We ran PET-OMAD-S (machine-learned potential) on Ta$_3$AlC$_2$ MAX phase (+1% axial strain in the [0001] direction) and found that its cell volume per atom is 13.1 Å³ per atom. Measurements on unstrained Ta3AlC2 (P63/mmc) find a volume of 13.18 Å³/atom (293 K, diffraction).